## BaLa2Pt (R3m)
BLYP results
density of states within about 0.2 eV of the Fermi level: 1.447 states/eV per atom
mean Fermi velocity: 1.758 10⁵ m/s

## Li$_3$BiS$_4$ (I$\bar{4}$2m)
r2SCAN results
remark: doubtful: two programs disagree under PBEsol
mean distance to the nearest neighbour: 2.429 Å
mean distance from the Li site to its 4 nearest neighbours: 2.437 Å

## CaZn$_2$P$_2$ (P$\bar{3}$m1)
r2SCAN results
lattice constant a: 4.013 Å
lattice constant c: 6.814 Å
density: 4.068 g/cm³
mean distance to the nearest neighbour: 2.523 Å
shortest distance from Zn to its first shell of neighbours: 2.421 Å
longest distance from Zn to its first shell of neighbours: 2.519 Å
lab value: a = 4.038, c = 6.836 Å (diffraction)

## MgZnO$_2$ (P$\bar{4}$m2), ε_[001] = +1%, uniaxial
PBEsol results
calculated smallest direct gap: 1.897 eV
lab value: MgZnO2 (alloy, P63mc): band gap 4.5 eV (film)

## Ag$_3$CuCl$_4$ (I$\bar{4}$2m), ε$_{biax}$ = +1.2% in the (100) plane
PBEsol+U results
calculated band gap: 1.0 eV

## Mg$_6$IrRh$_2$Cu$_3$ (C2/m), at 12 GPa
r2SCAN results
density of states within about 0.4 eV of the Fermi level: 0.297 states/eV per atom

## scheelite-type AgReO$_4$
PBEsol results
volume: 13 Å³ per atom
lab value: volume 14.18 Å³/atom (297 K, diffraction)

## ThOHBr (R-3m)
r2SCAN+D4 results
mean electron effective mass: 2.89 electron masses

## Au$_3$Ag$_2$ (C2/m)
EAM (force field) results
remark: without LO-TO splitting
highest zone-center phonon frequency: 152 cm⁻¹

## NiPt2Au9 (C2/m), +3% biaxial strain in the (001) plane, other dimensions held
PET-OMat-S (machine-learned potential) results
lowest optical phonon at the zone centre (negative if imaginary): 31.15 cm⁻¹

## Pb$_7$S$_2$SeTe$_4$ (R3m)
r2SCAN results
remark: doubtful
lattice constant c: 76.56 Å

## Heusler ScCu$_2$Ga
BEEF-vdW results
formation energy: -0.4 eV per atom

## NaZnAs (P-6m2)
LDA results
formation energy: -0.3 eV per atom

## 27R-SiC, ε$_{biax}$ = -1.6% in the (0001) plane
HSE06 results
calculated band gap: 2.8 eV
lab value: unstrained SiC (α (mainly 6H), P63mc): band gap 2.86 eV (298 K)

## Ta$_3$Mo (Immm)
PET-OMAD-S (machine-learned potential) results
volume: 17 Å³ per atom

## GaAl$_2$P$_3$ (P3m1), ε$_{biax}$ = -2.4% in the (0001) plane
r2SCAN results
volume: 20 Å³ per atom